First-principles data

RaBeSe2 [C2/m, #12] was studied in r²SCAN+rVV10, where its volume equals 26 Å³ per atom.
Within r²SCAN+rVV10, an Yb3GeO(210) slab [Pnma, #62] is found to have a surface energy of 1.3 J/m².
KPbLaF6 [Imm2] was studied in DFT (r2SCAN), where its density equals 5.33 g/cm³ and its energy above competing phases equals 16 meV/atom.
a perovskite barium zirconium sulfide(100) slab [Pnma, #62] was studied in r²SCAN+rVV10, where its ionization potential equals 6.2 eV.
Experimentally, CsCdBr3 (Pm-3m) has a volume of 30.28 Å³/atom (diffraction). cubic cesium cadmium bromide was studied in r²SCAN+rVV10, where its volume equals 33 Å³ per atom.
When BaF2 (Fm-3m) is measured, the smallest direct gap is 11.0 eV (fluorite, single crystal, Γ15-Γ1 interband transition, above exciton peak, reflection spectra). Within hybrid DFT (HSE06), cubic barium fluoride [Fm-3m, #225] is found to have a computed least direct gap of 8.87 eV.
Within DFT (r2SCAN), K3InV2O8 [P-3m1] is found to have an electron self-trapping energy of 0.83 eV and a depth of the self-trapped electron's level of 1.92 eV.
Ge:Ga (N_Ga = 10^20.3 cm⁻³, T_growth = 700 °C) was studied in HSE (25% exact exchange in Si, 33% in Ge) defect energies with mass action, where its log10 of the holes per cm³ equals 20.30 and its log10 of the solubility per cm³ equals 20.56.